We ran PET-MAD-S 1.6 (machine-learned potential) on rhombohedral In2AgLi2 [R3m] and found that its average volume per atom is 18.9 A^3/atom.
When a neutral missing aluminum atom (V_Al) (site 3 of 3) in monoclinic Al3GaO6 [Cm] (30-atom cell) is calculated with rSCAN, the net magnetic moment of the simulation cell (spin only) is 3 μB and the highest spin moment of any atom is 0.582 μB.
We ran PBE on AlN [Fm-3m] and found that its average volume per atom is 8.5 A^3/atom. In experiments on AlN (P63mc), the volume is 10.43 Å³/atom (diffraction).
When a (1 0 0)-oriented tetragonal NiCo2Si6 surface [I4/mmm] (5.6 Å film) is calculated with LDA (remark: doubtful: it includes the strain energy of another functional's geometry), the surface formation energy is 1.97 J m⁻².
We ran HSE06@PBE on the (10-10) facet of cadmoselite (cadmium selenide) (11.2 Å film) and found that its calculated band gap is 1.95 eV. As measured, bulk CdSe (hexagonal, P63mc) has a band gap of 1.74 eV.
When tetragonal NiMo [P4/mmm] is calculated with PBEsol, the average volume per atom is 12.7 A^3/atom.
We ran PBEsol on Zr2InC MAX phase [P63/mmc] and found that its cell length a is 3.330 angstrom, its lattice parameter c is 14.93 angstrom, its density is 7.165 g cm⁻³, its ⟨dNN⟩ is 2.500 angstrom and its shortest interatomic contact is 2.282 angstrom. Measurements on it find a = 3.34, c = 14.91 Å (MAX phase) and a density of 7.1 g/cm³ (theoretical density from lattice parameters).
We ran PBEsol on a (11-20)-oriented NiAs-type nickel(II) telluride surface (4.0 Å film) and found that its ⟨dNN⟩ is 2.483 angstrom, its slab thickness d between the centres of the outermost atoms is 2.475 angstrom and its shortest interatomic contact is 2.483 angstrom.
We ran PET-OMat-S (machine-learned potential) on monoclinic IrTiSi2 [P2_1/m] and found that its average volume per atom is 14.4 A^3/atom.
We ran PET-OMAD-S (machine-learned potential) on B substituting for Zn in ZnCdTe2 [P-4m2] (1 in 8) and found that its substitution energy E_sub is 2.63 eV.
When trigonal NiLiOS [P3m1] is calculated with PBE, the calculated band gap is 0.00 eV.
When a neutral Mg vacancy in MgHf [R-3m] (32-atom cell, Hf-rich) is calculated with PET-MAD-S 1.6 (machine-learned potential), the formation energy E_f is 1.84 eV.